{"compound": "YGaCl4", "space_group": "No. 15", "method": "r²SCAN+rVV10", "volume per atom [A^3/atom]": 28.5}
{"compound": "Ir2MnAl", "space_group": "No. 123", "method": "r²SCAN", "volume per atom [A^3/atom]": 13.7}
{"compound": "WNi3Pt12", "space_group": "No. 123", "method": "r²SCAN", "volume per atom [A^3/atom]": 14.6}
{"compound": "La4Bi2AsP", "space_group": "No. 10", "method": "r²SCAN+rVV10", "volume per atom [A^3/atom]": 32.2}
{"compound": "Ba3Pd2Sb3", "space_group": "Cmcm", "method": "r²SCAN+rVV10", "volume per atom [A^3/atom]": 31.5}
{"compound": "LiCu2F4", "space_group": "No. 11", "method": "r²SCAN", "volume per atom [A^3/atom]": 11.1}
{"compound": "MgNi2RhC", "space_group": "No. 123", "method": "r²SCAN", "volume per atom [A^3/atom]": 11.6}
{"compound": "Ag5PdTe6", "space_group": "C2/m", "method": "r²SCAN+rVV10", "volume per atom [A^3/atom]": 24.0}
{"compound": "Y3Mn2Ni7", "space_group": "No. 166", "method": "r²SCAN", "volume per atom [A^3/atom]": 14.9}
{"compound": "C10H14Cl2N4O7P2", "space_group": "C2/c", "method": "r²SCAN+rVV10", "volume per atom [A^3/atom]": 10.2}
{"compound": "CsTlPu2Cl8", "space_group": "No. 10", "method": "r²SCAN+U", "volume per atom [A^3/atom]": 36.1}
{"compound": "Ti4FeZn3", "space_group": "No. 123", "method": "r²SCAN", "volume per atom [A^3/atom]": 14.9}
{"compound": "Ca4Ni4Sn3", "space_group": "Cmcm", "method": "r²SCAN", "volume per atom [A^3/atom]": 22.0}
{"compound": "NaLiMnO3", "space_group": "No. 12", "method": "r²SCAN+U", "volume per atom [A^3/atom]": 9.3}
{"compound": "BaSrCu2O4", "space_group": "P4/mmm", "method": "r²SCAN+U", "volume per atom [A^3/atom]": 14.1}
{"compound": "YIr2Ga2", "space_group": "I4/mmm", "method": "r²SCAN", "volume per atom [A^3/atom]": 18.1}
{"compound": "MgCo2Ga2", "space_group": "No. 83", "method": "r²SCAN", "volume per atom [A^3/atom]": 13.5}
{"compound": "aurivilliusite (Hg2OI)", "method": "r²SCAN+rVV10", "volume per atom [A^3/atom]": 25.2, "expt.": "volume = 25.21 Å³/atom (diffraction)"}
{"compound": "YF3", "space_group": "No. 185", "method": "r²SCAN", "volume per atom [A^3/atom]": 11.5, "expt.": "YF3 (Pnma): volume = 11.95 Å³/atom (diffraction)"}
{"compound": "Cs2MnSiO4", "space_group": "Cmc21", "method": "r²SCAN+U", "volume per atom [A^3/atom]": 19.2}
{"compound": "Sr2YPt9", "space_group": "No. 166", "method": "r²SCAN", "volume per atom [A^3/atom]": 18.9}
{"compound": "CaMnP2", "space_group": "No. 62", "method": "r²SCAN", "volume per atom [A^3/atom]": 19.1}
{"compound": "Ce2VWN6", "space_group": "No. 14", "method": "r²SCAN", "volume per atom [A^3/atom]": 11.7}
{"compound": "Cs3NaZn2F8", "space_group": "P-3m1", "method": "r²SCAN", "volume per atom [A^3/atom]": 19.3}
{"compound": "Ca2RhIr3As4", "space_group": "P-4m2", "method": "r²SCAN", "volume per atom [A^3/atom]": 18.0}
{"compound": "C49 HfSi2", "space_group": "Cmcm", "method": "r²SCAN", "volume per atom [A^3/atom]": 16.2, "expt.": "volume = 16.23 Å³/atom (diffraction)"}
{"compound": "SrRh2Si", "space_group": "No. 59", "method": "r²SCAN", "volume per atom [A^3/atom]": 19.6}
{"compound": "NaNbSeS", "space_group": "No. 186", "method": "r²SCAN", "volume per atom [A^3/atom]": 19.1}
{"compound": "La5CuAg4", "space_group": "No. 123", "method": "r²SCAN", "volume per atom [A^3/atom]": 27.0}
{"compound": "ordered Mg1.5Zn4.5Au", "space_group": "No. 71", "method": "r²SCAN", "volume per atom [A^3/atom]": 16.7}
{"compound": "MgZnGa", "space_group": "No. 12", "method": "r²SCAN", "volume per atom [A^3/atom]": 17.5}
{"compound": "GaV4Te8", "space_group": "No. 216", "method": "r²SCAN+rVV10", "volume per atom [A^3/atom]": 26.2}